Simulation summary

1. rock-salt strontium monotelluride, uniaxially strained by +2.4% along [001]: HSE calculated smallest direct gap 2.951 eV; vs expt.: unstrained SrTe (Fm-3m): smallest direct gap 3.6 eV (optical spectroscopy)